Calculated properties

MS2 run on MnNiAlSn (F-43m, no. 216) finished: net magnetic moment μ = 0.96 Bohr magnetons per atom
DFT-PBE run on Mn6AlSi (Pm-3, no. 200), lattice fixed to that of Mo6AlSi finished: net magnetic moment μ = 2.42 Bohr magnetons per atom
PBE+U run on Rb3Mn8O17 (Cm, no. 8) finished: net magnetic moment μ = 0.89 Bohr magnetons per atom
DFT (LDA) run on W3ReSe8 (P-6m2, no. 187), -0.8% strain applied along the [11-20] axis finished: net magnetic moment μ = 0.00 Bohr magnetons per atom
PBE+D3(BJ) run on BiVS4 (P-6m2, no. 187), ferromagnetic (0001) sheets with alternating magnetization finished: net magnetic moment μ = 0.00 Bohr magnetons per atom
DFT-PBEsol run on CuRh2O4 (Fd-3m), at 9 GPa finished: net magnetic moment μ = 0.10 Bohr magnetons per atom
DFT-r2SCAN run on Fe4AlGaO8 (F-43m, no. 216) finished: net magnetic moment μ = 1.29 Bohr magnetons per atom
DFT-PBEsol run on MnB2VO6 (R-3) finished: net magnetic moment μ = 0.60 Bohr magnetons per atom
DFT-r2SCAN run on cattierite (CoS2) finished: net magnetic moment μ = 0.33 Bohr magnetons per atom [lab value: saturation moment per atom 0.31 μB]
DFT-r2SCAN run on Ta3VS10 (P4mm, no. 99), under 4 GPa pressure finished: net magnetic moment μ = 0.06 Bohr magnetons per atom
PBE+U run on Sr2LaCr3O8 (P4/mmm, no. 123) finished: net magnetic moment μ = 0.00 Bohr magnetons per atom
DFT-PBE run on CoFe (Cmmm), -3% biaxial strain in the (001) plane, other dimensions held finished: net magnetic moment μ = 2.14 Bohr magnetons per atom [lab value: unstrained Fe0.5Co0.5 (Pm-3m): saturation moment per atom 2.42 μB (magnetization)]
SCAN run on hexagonal MnTe, (0001) plane strained biaxially by -1% finished: net magnetic moment μ = 0.00 Bohr magnetons per atom
DFT-r2SCAN run on O3-type NaVS2 finished: net magnetic moment μ = 0.50 Bohr magnetons per atom
PBE+U run on Li2Mn5Si4O14 (P1, no. 1) finished: net magnetic moment μ = 0.20 Bohr magnetons per atom
DFT-PBEsol run on EuMnCoAs2 (I-4m2, no. 119), +1.2% strain applied along the [110] axis finished: net magnetic moment μ = 1.37 Bohr magnetons per atom
DFT-HSE06 run on IrRuCl6, 2D sheet, uniaxial strain εxx = +2%, x ∥ shortest lattice vector finished: net magnetic moment μ = 0.12 Bohr magnetons per atom
TPSS run on Al5Co2MnPtAu (Pm, no. 6) finished: net magnetic moment μ = 0.12 Bohr magnetons per atom
optB88-vdW run on Fe2Co3PtNi6 (Pm), -2% biaxial strain in the (010) plane finished: net magnetic moment μ = 1.16 Bohr magnetons per atom
PBE+U run on Gd2NiAsP (P63/mmc, no. 194) finished: net magnetic moment μ = 2.85 Bohr magnetons per atom
DFT-PBEsol run on ScTiBiAlO6 (R3, no. 146), (0001) plane strained biaxially by +1.6% finished: net magnetic moment μ = 0.06 Bohr magnetons per atom
DFT (LDA) run on VOCl (Pmmn, no. 59) finished: net magnetic moment μ = 0.67 Bohr magnetons per atom
DFT-PBE run on KTi2TaO6 (P4mm, no. 99), under 5 GPa pressure (remark: not the ground state) finished: net magnetic moment μ = 0.14 Bohr magnetons per atom
rev-vdW-DF2 run on La2NiTiO6 (P4/mmm), at 6 GPa finished: net magnetic moment μ = 0.05 Bohr magnetons per atom